First-principles data

Q: What does DFT-r2SCAN give for Co3GaPt4 [P4/mmm, tetragonal]?
A: The volume is 14 Å³ per atom.

Task: estimate the r2SCAN+U result for FeVSbO6 [P42nm].
Answer: volume 11 Å³ per atom

Task: estimate the DFT-r2SCAN result for orthorhombic GeRh (without spin polarization).
Answer: volume 15 Å³ per atom
When GeRh (Pnma) is measured, the volume is 15.01 Å³/atom (diffraction).

Q: What does r2SCAN+rVV10 give for GeILa [P4/nmm, tetragonal]?
A: The volume is 31 Å³ per atom.

Q: What does DFT-r2SCAN give for MgHfS3 [Fddd]?
A: The volume is 21 Å³ per atom.

Q: What does DFT-r2SCAN give for F7Hg2Lu [Imm2, orthorhombic]?
A: The volume is 13 Å³ per atom.

Q: What does r2SCAN+rVV10 give for Ca4OPSb [P4/nmm, tetragonal]?
A: The volume is 24 Å³ per atom.

Q: What does DFT-r2SCAN give for Ga4Ti2Zr [I4/mmm, tetragonal]?
A: The volume is 17 Å³ per atom.

Q: What does r2SCAN+rVV10 give for F6FeNaPd [R3, rhombohedral]?
A: The volume is 14 Å³ per atom.

Task: estimate the DFT-r2SCAN result for As2MgMn2 [P-4m2, tetragonal].
Answer: volume 22 Å³ per atom

Q: What does DFT-PBE give for Sb3Sc3Zr2 [P6_3/mcm, hexagonal]?
A: The volume is 23 Å³ per atom.

Task: estimate the DFT-PBE result for ErPt2Si [R-3m, rhombohedral].
Answer: volume 17 Å³ per atom

Q: What does DFT-r2SCAN give for Mg4S5Sr [R-3m, rhombohedral]?
A: The volume is 19 Å³ per atom.

Q: What does DFT-PBEsol give for ordered FeGa0.5Al0.5 [Fm-3m, cubic]?
A: The volume is 12 Å³ per atom.

Task: estimate the r2SCAN+rVV10 result for AuRbS3 [C2/c, monoclinic].
Answer: volume 27 Å³ per atom

Task: estimate the DFT-r2SCAN result for AlMgPd4Ti4 [P4/mmm, tetragonal].
Answer: volume 16 Å³ per atom

Task: estimate the r2SCAN+U result for KMnVO4 [P21/c].
Answer: volume 16 Å³ per atom
In the lab, it shows a volume of 14.10 Å³/atom (293 K, diffraction).

Q: What does r2SCAN+rVV10 give for Cs2PdI5Br [Fmm2]?
A: The volume is 39 Å³ per atom.

Task: estimate the DFT-r2SCAN result for CsF3Sn [R3m, rhombohedral].
Answer: volume 23 Å³ per atom
In experiments on CsF3Sn (P21/c), the volume is 22.72 Å³/atom (296 K, diffraction).

Q: What does DFT-r2SCAN give for AuNa2Sb [Cmcm, orthorhombic]?
A: The volume is 26 Å³ per atom.
As measured, it has a volume of 25.62 Å³/atom (diffraction).

Task: estimate the r2SCAN+rVV10 result for AcAlF6 [P4_2/mcm, tetragonal].
Answer: volume 13 Å³ per atom

Q: What does DFT-r2SCAN give for LaRhP [P63/mmc]?
A: The volume is 21 Å³ per atom.

Q: What does DFT-r2SCAN give for FeO4RbV [I-4, tetragonal]?
A: The volume is 18 Å³ per atom.

Q: What does r2SCAN+rVV10 give for Cs2O2SSn [Cmcm, orthorhombic]?
A: The volume is 24 Å³ per atom.

Q: What does r2SCAN+rVV10 give for BiBr2O2Sc [P4mm, tetragonal]?
A: The volume is 20 Å³ per atom.

Q: What does DFT-HSE06 give for cubic perovskite NbO3Sr?
A: The volume is 13 Å³ per atom.
When NbO3Sr (Pnma) is measured, the volume is 13.07 Å³/atom (diffraction).

Q: What does DFT-r2SCAN give for V6IrSi [Pm-3]?
A: The volume is 13 Å³ per atom.

Q: What does r2SCAN+U give for CsMnVO4 [R-3m]?
A: The volume is 20 Å³ per atom.

Q: What does DFT-r2SCAN give for NaO3P [P2_1/c, monoclinic]?
A: The volume is 13 Å³ per atom.
In experiments on NaO3P (Pnma), the volume is 13.46 Å³/atom (diffraction).

Q: What does r2SCAN+rVV10 give for CaCr2O6 [C2/c, monoclinic]?
A: The volume is 11 Å³ per atom.

Q: What does DFT-PBE give for Ba2KO [Cmme, orthorhombic]?
A: The volume is 55 Å³ per atom.

Q: What does DFT-r2SCAN give for Cd3GeLi3Rh [Pmm2, orthorhombic]?
A: The volume is 17 Å³ per atom.